Simulation summary

1. zincblende InSb (F-43m), uniaxial [110] strain of -2%: PET-OMAD-S+D3(BJ) (machine-learned potential) volume 33.0 Å³ per atom [experiment: unstrained InSb (F-43m): volume = 33.85 Å³/atom (diffraction)]
2. CaZn<sub>2</sub>O<sub>3</sub> (P6<sub>3</sub>mc): r²SCAN volume 13.6 Å³ per atom
3. HgSbAs (P3m1): mBEEF volume 25.8 Å³ per atom
4. CaPtSi<sub>3</sub> (I4mm): optB86b-vdW volume 17.7 Å³ per atom